Calculated properties

orthorhombic MnCo$_4$Al$_2$Cd (space group Pmmm, orthorhombic) by r²SCAN => formation energy -0.14 eV per atom
monoclinic Cu$_4$Hf$_2$Te$_5$S (space group Cm, monoclinic) by r²SCAN => formation energy -0.64 eV per atom
monoclinic Au$_4$AgPd (space group C2/m, monoclinic) by r²SCAN => formation energy -0.09 eV per atom
tetragonal Pd$_2$NiGa (space group P4/mmm, tetragonal) by LDA => formation energy -0.41 eV per atom
tetragonal FeCo$_2$Ga (space group P4/mmm, tetragonal) by RPA@PBEsol (remark: doubtful: it includes the strain energy of another functional's geometry) => formation energy -0.20 eV per atom; vs lab value: FeCo2Ga (Fm-3m): formation enthalpy -103 kJ/mol (give or take 0.027, at 298 K, by direct synthesis calorimetry)
tetragonal Sc$_4$In$_2$GaN$_7$ (space group I4mm, tetragonal) by revTPSS (remark: doubtful: it includes the strain energy of another functional's geometry) => formation energy -1.06 eV per atom
triclinic C$_{26}$H$_{17}$F$_2$NO$_4$ (space group P-1, triclinic) by LDA (remark: doubtful: it includes the strain energy of another functional's geometry) => formation energy -0.27 eV per atom
tetragonal Ta$_2$Ru$_5$Co (space group P4/mmm, tetragonal) by r²SCAN => formation energy -0.17 eV per atom